Simulation summary

Compound	Space group	Case	Method	Remark	Volume [A^3/atom]	measured
PbZrBa2O6	P4/mmm	-	vdW-DF2	-	16.8	-
KRu2S6	Fd-3m	at 8 GPa	PBE	-	19.2	-
ThCr2Si2-type Co2LaP2	I4/mmm	-	PBEsol	-	15.4	-
CuAl2	P-3m1	under biaxial strain of +4.5% in the (11-20) plane	EAM (force field)	doubtful: it relaxed to a cell whose proportions differ from the given one's by over 8%	15.9	unstrained CuAl2 (I4/mcm): volume 14.96 Å³/atom (diffraction)
Y2PCl3	P4/mmm	-1.5% biaxial strain in the (100) plane	PET-MAD-S 1.6 (machine-learned potential)	-	26.4	-
Zn2BaAs2	Pnma	under uniaxial strain of +1.5% in the [100] direction	LDA	-	21.9	unstrained Zn2BaAs2 (Pnma): volume 23.19 Å³/atom (diffraction)
TiBaSi3O9	P-6c2	under biaxial strain of +1% in the (10-10) plane	PET-OMat-S (machine-learned potential)	-	14.0	unstrained TiBaSi3O9 (P-6c2): volume 13.31 Å³/atom (diffraction)
Pb4Ge3Sn	R3m	-	PBE	-	35.1	-
TaSbO5	I4mm	-	PBE	-	18.8	-
cubic CoSrO3	-	under biaxial strain of -0.5% in the (001) plane	PET-OMat-S (machine-learned potential)	-	11.5	unstrained CoSrO3 (Pm-3m): volume 11.23 Å³/atom (diffraction)
NbTaMgO6	P-421m	under uniaxial strain of -0.8% in the [001] direction	PBEsol	-	11.3	-
AlGaN2	P3m1	under biaxial strain of -1% in the (11-20) plane	PBE	-	11.3	-
NbReS2Se2	P3m1	-	PBE+D3(BJ)	-	18.9	-
zincblende CdS	-	-	PBE	-	26.1	volume 24.81 Å³/atom (diffraction)
Al2Ga3InP6	P-4m2	-	PET-OMAD-S (machine-learned potential)	-	21.1	-
austenite (Fe)	-	-	PBE	not the ground state	10.5	volume 11.58 Å³/atom (diffraction)